Computed values

Task: estimate the PBE+D3(BJ) result for ordered MoTe₀.₇₅S₁.₂₅ [Cm].
Answer: cell volume per atom 19.9 Å3/atom

Q: What does PBE+D3(BJ) give for WSe₃ [P4̄2₁m] ((001) plane strained biaxially by -0.8%)?
A: The cell volume per atom is 33.1 Å3/atom.

Q: What does PET-OMat-S (machine-learned potential) give for PdAs [Cmc21]?
A: The cell volume per atom is 17.7 Å3/atom.

Q: What does MACE-MPA-0+D3(BJ) (machine-learned potential) give for HfZrS4 [P-3m1] (-0.8% biaxial strain in the (0001) plane)?
A: The cell volume per atom is 21.6 Å3/atom.

Q: What does DFT (PBE) give for cubic perovskite GeTiO₃?
A: The cell volume per atom is 11.7 Å3/atom.

Task: estimate the DFT (PBEsol) result for Sn₂CGe [Cm].
Answer: cell volume per atom 21.5 Å3/atom

Experimentally, SiO2 (P3221) has a volume of 13.03 Å³/atom (diffraction).
Task: estimate the DFT (LDA) result for alpha-quartz SiO₂.
Answer: cell volume per atom 12.2 Å3/atom

Q: What does DFT (r2SCAN) give for WHfB [P3m1]?
A: The cell volume per atom is 14.7 Å3/atom.

Task: estimate the PBE+U result for MnTl₃F₆ [R3̄].
Answer: cell volume per atom 20.5 Å3/atom

Task: estimate the PET-OMAD-S (machine-learned potential) result for ordered Mo₀.₅W₀.₅N [P3m1] ((101̄0) plane strained biaxially by +0.5%).
Answer: cell volume per atom 9.9 Å3/atom

Q: What does DFT (PBE) give for ordered Sc₀.₇₅In₀.₂₅N [C2/m] (1.5 GPa)?
A: The cell volume per atom is 11.8 Å3/atom.

Task: estimate the DFT (r2SCAN) result for ordered Mg₀.₅Zn₀.₅O [C2/m].
Answer: cell volume per atom 9.5 Å3/atom